r²SCAN+rVV10 run on CsRuO3 [P-6m2] finished: calculated bandgap energy = 1.12 eV
r²SCAN+rVV10 run on LiAg2I3 [Cmme] finished: heat of formation = -0.61 eV atom⁻¹
HSEsol run on cadmium gallium telluride (CdGa2Te4) [I-42m] finished: calculated smallest valence-to-conduction band separation at the same k-point = 1.20 eV, volumetric mass density = 5.80 g/cm³, E_compound − E_competing phases = 16 meV atom⁻¹; vs experimental value: CdGa2Te4 (defect chalcopyrite, I-4): density 5.77 g/cm³
the RPA on the volume (on PBEsol's orbitals) run on Li3RhO3 [P-1] finished: RPA equilibrium volume = 8.91 Å^3/atom
PBE run on GdCuS2 [P21/c] finished: volume = 19.2 Å^3/atom; vs experimental value: volume 18.79 Å³/atom (diffraction)
r2SCAN run on NaBaAs [P4/nmm] finished: ion-clamped dielectric constant (r²SCAN) = 8.07
r2SCAN run on MgCo2P2 [I4/mmm] finished: shear modulus μ = 77 GPa, elastic modulus = 199 GPa
DD-RSH-CAM with spin-orbit coupling run on AgGaSiS4 [I-4] finished: offset of the lowest direct gap above the band gap calculated with DD-RSH-CAM = 0.30 eV
r²SCAN+rVV10 run on BaNiN [P42/mmc] finished: net spin moment = 0.00 μ_B/atom
r2SCAN run on Ta3Os2Si3 [Cmcm] finished: volumetric mass density = 13.90 g/cm³, E_compound − E_competing phases = 87 meV atom⁻¹, cohesive energy per atom = 7.29 eV atom⁻¹, density of states at the Fermi level = 0.41 per eV per atom
r²SCAN+U run on CrF3 [P42/mnm] finished: maximum local magnetic moment = 2.40 μB, magnetization = 0.00 T, energy advantage of parallel spin alignment over the best alternative arrangement = -12.7 meV per magnetic atom; vs experimental value: CrF3 (R-3c): ordered moment 3 μB (for Cr, 4.2 K)
r2SCAN run on KCdSb [P4/nmm] finished: volume = 32.2 Å^3/atom
r2SCAN run on NiThSe [P63/mmc] finished: heat of formation = -1.08 eV atom⁻¹
r²SCAN+U run on manganese(II) molybdate (MnMoO4) [F-43m] finished: volumetric mass density = 2.16 g/cm³; vs experimental value: MnMoO4 (monoclinic, C2/m): density 4.05 g/cm³ (298 K)
PBE run on theta-TaN [P-6m2] finished: net spin moment = 0.00 μ_B/atom
HSE06+D3 run on ScOF [Pca21] finished: volume = 12.2 Å^3/atom; vs experimental value: ScOF (P21/c): volume 11.46 Å³/atom (diffraction)
r²SCAN+rVV10 run on NiSeCl [Pmmn] finished: volume = 19.2 Å^3/atom
PBE+U run on GdCrO3 [Pnma] finished: calculated smallest valence-to-conduction band separation at the same k-point = 2.09 eV; vs experimental value: band gap 3.21 eV (powder, UV-Vis diffuse reflectance)
vdW-DF-cx run on cubic calcium zirconium trioxide [Pm-3m] finished: heat of formation = -3.26 eV atom⁻¹; vs experimental value: CaZrO3 (Pnma): formation enthalpy -1766.9 kJ/mol (298 K)
r2SCAN run on Li8Tc6O25 [P1] finished: volume = 13.2 Å^3/atom
PBE run on RbAu2 [Fd-3m] finished: heat of formation = -0.20 eV atom⁻¹
HSE06 run on rubidium strontium fluoride (RbSrF3) [R-3] finished: net spin moment = 0.00 μ_B/atom
r2SCAN run on cesium trichlorovanadate(II) (CsVCl3) [P63/mmc] finished: calculated smallest valence-to-conduction band separation at the same k-point = 2.69 eV
r2SCAN run on Nb2Au [I4/mmm] finished: volume = 17.9 Å^3/atom
r2SCAN run on Lu3Pt5Al6 [R-3m] finished: heat of formation = -1.06 eV atom⁻¹
r²SCAN+rVV10 run on RbTaSe3 [P63mc] finished: volumetric mass density = 5.86 g/cm³, E_compound − E_competing phases = 10 meV atom⁻¹, cohesive energy per atom = 4.57 eV atom⁻¹
r2SCAN run on LiEu4InN2 [P-6m2] finished: maximum local magnetic moment = 6.61 μB, magnetization = 1.70 T, absolute DOS spin polarization at E_F = 78 %, energy advantage of parallel spin alignment over the best alternative arrangement = 11 meV per magnetic atom
r2SCAN run on PtBiSb [P213] finished: calculated bandgap energy = 0.00 eV
PBE run on LiFe2O2N [Cmc21] finished: heat of formation = -0.95 eV atom⁻¹
rev-vdW-DF2 run on TaI2Br3 [Pmmn] finished: net spin moment = 0.00 μ_B/atom
r2SCAN run on ZrTiRh4Sn2 [P4/mmm] finished: volume = 16.2 Å^3/atom
r2SCAN run on OsBr2Cl2 [P-31m] finished: net spin moment = 0.00 μ_B/atom